gamma′-V2O5 by r²SCAN+U → volume 13.8 Å³ per atom; vs observed: V2O5 (Pmmn): volume = 12.91 Å³/atom (diffraction)
monoclinic Tl2ZrSnS4 (space group C2/c) by r²SCAN+rVV10 → volume 24.9 Å³ per atom
KSr2ThRhZn3 (space group P3m1) by r2SCAN → volume 33.6 Å³ per atom
monoclinic HfMo7 (space group C2/m) by r2SCAN → volume 16.1 Å³ per atom
orthorhombic GaOF (space group Pmmn) by rev-vdW-DF2 → volume 11.2 Å³ per atom
LiCa3GaAs2S2 (space group P2/m) by r2SCAN → volume 22.0 Å³ per atom
tetragonal La2InO2 (space group I4/mmm) by r²SCAN+rVV10 → volume 23.4 Å³ per atom
orthorhombic BaNi3Co2O10 (space group Cmcm) by r²SCAN+U+rVV10 → volume 13.0 Å³ per atom
cubic TbCu2Al (space group Fm-3m) by PBEsol → volume 16.2 Å³ per atom
CuMgAsO4 (space group Cmcm) by r2SCAN → volume 11.0 Å³ per atom
cubic PbCu4Au3O12 (space group Im-3) by r²SCAN+U → volume 10.5 Å³ per atom
Au2AlO2 (space group P-3m1) by r2SCAN → volume 12.4 Å³ per atom